DFT results

In3Ga2P2As3 (R3m), at 3 GPa by rev-vdW-DF2 -> volume 24.8 Å³/atom
YBi2O4Cl (P4/mmm) by PET-MAD-S 1.6 (machine-learned potential) -> volume 16.7 Å³/atom [measured: volume 16.46 Å³/atom (diffraction)]
Bi2Te2Se (R-3m), (0001) biaxial strain, ε = -3% by GFN1-xTB (tight binding) -> volume 28.0 Å³/atom
silver indium oxide (AgInO2) (P3m1) by PBEsol -> formation energy -0.74 eV/atom
cubic tungsten trioxide, (001) biaxial strain, ε = -2% by PBE -> volume 13.6 Å³/atom [measured: unstrained WO3 (P21/c): volume 13.22 Å³/atom (diffraction)]
MnCoPt3Fe3 (P-4m2) by PBE -> magnetic moment 1.86 μB/atom
w-BN (P63mc), +1.12% shear strain between [1-100] and [11-20] by non-SCC DFTB (tight binding) -> energy relative to the unstrained cell 0.773 meV/atom, shear stress 3.470 GPa
TiRh (P4/mmm), (110) biaxial strain, ε = -2% by LDA+SOC -> density of states within about 0.2 eV of the Fermi level 1.269 states/eV per atom, mean Fermi velocity 3.482 10⁵ m/s